Q: What does PBE+D4 give for zinc-blende CuCl (space group F-43m) (-1% uniaxial strain along [001]) (remark: without LO-TO splitting)?
A: The highest phonon wavenumber at q = 0 (without LO–TO splitting) is 143 cm-1.
In the lab, unstrained CuCl (F-43m) shows a highest zone-centre phonon of 166 cm⁻¹ (4.2 K, inelastic neutron scattering).

Q: What does AM05 give for Ir (space group Im-3m)?
A: The electronic DOS in a window of about ±0.2 eV centered on the Fermi energy is 1.931 states/eV per atom, the ⟨vF⟩ is 3.565 10⁵ m/s, the near-EF spin polarization is -7.66 %, the largest atomic spin magnetic moment is 0.367 μB and the total energy with respect to the face-centered cubic phase is 684.3 meV atom⁻¹.

Task: estimate the PBE result for Pt3Rh6TaTi2 (space group Pmm2).
Answer: electronic DOS in a window of about ±0.4 eV centered on the Fermi energy 0.579 states/eV per atom

Task: estimate the HSE03 result for In5GaPAs5 (space group P3m1).
Answer: calculated lowest direct band-gap energy E_dir 0.309 eV

Task: estimate the PBEsol result for Cs2LiIrC6N6 (space group Fm-3m) (+3.6% biaxial strain in the (001) plane, other dimensions held).
Answer: E_strain 7.165 meV atom⁻¹ and ⟨σ∥⟩ (tension positive) 1.595 GPa

Task: estimate the MACE-MPA-0 (machine-learned potential) result for O4ScTa (space group P-4m2) (under 3 GPa pressure).
Answer: average volume per atom 11 Å^3/atom

Task: estimate the MACE-MPA-0 (machine-learned potential) result for NaIn2 (space group I4/mmm).
Answer: K0 23 GPa

Q: What does PBEsol give for Al2BaHfO6 (space group P4/mmm) (under 10 GPa pressure)?
A: The lowest q = 0 optical phonon frequency ν_opt (minus sign if imaginary) is -210.2 cm-1.